B2Al4P3As3 in P3m1, no. 156 was studied in PBEsol, where its calculated minimum direct band gap equals 0.270 eV.
Within B3PW91, GaAl2As3 in Imm2 (at 4 GPa) is found to have a calculated minimum direct band gap of 2.859 eV.
CsScS2 in P63/mmc (at 1.5 GPa) was studied in DD-r2SCANH, where its calculated minimum direct band gap equals 4.176 eV.
sodium hexafluorohafnate (Na2HfF6) in P-62m, no. 189 was studied in r²SCAN, where its calculated minimum direct band gap equals 8.432 eV.
Pb2CaMoO6 in C2/m, no. 12 was studied in revTPSS, where its calculated minimum direct band gap equals 1.790 eV.
Within TASK, Cs3Au2I in Immm, no. 71 (-3% axial strain in the [001] direction) is found to have a calculated minimum direct band gap of 4.912 eV.
Within HSE06, GeSi5 in P3m1, no. 156 (at 0.5 gigapascals) is found to have a calculated minimum direct band gap of 2.222 eV.
Mg3Te2S in Cc, no. 9 (at 1 gigapascals) was studied in HISS, where its calculated minimum direct band gap equals 3.662 eV.
Al4P3As in R3m, no. 160 (under biaxial strain of -1% in the (0001) plane) was studied in RS-DDH, where its calculated minimum direct band gap equals 3.031 eV.
PbCl4 in C2/c was studied in HSE06+D3(BJ), where its calculated minimum direct band gap equals 3.194 eV.
Within DD-r2SCANH, HgZnSTe in I2_12_12_1, no. 24 ([001] axis strained by +1.5%, remaining dimensions unchanged) is found to have a calculated minimum direct band gap of 1.181 eV.
In2Ga3BN6 in Pmm2, no. 25 was studied in optB88-vdW, where its calculated minimum direct band gap equals 0.539 eV.
Experiment gives MgO2 (Pa-3) an optical gap of 4.41 eV (nanostructure, UV-Vis absorption). MgO2 in Cmcm was studied in HSE06, where its calculated minimum direct band gap equals 4.713 eV.
HfSn2GeO8 in Cmm2, no. 35 was studied in revTPSS, where its calculated minimum direct band gap equals 2.027 eV.
Experiment gives BiSeI (Pnma) a smallest direct gap of 1.39 eV (film, room-temperature photoluminescence peak). bismuth selenoiodide (BiSeI) in C2/m, no. 12 (cell parameters taken from BiSI) was studied in RS-DDH, where its calculated minimum direct band gap equals 1.874 eV.
Within HSE06, SrCaPd2O6 in Amm2, no. 38 is found to have a calculated minimum direct band gap of 2.358 eV.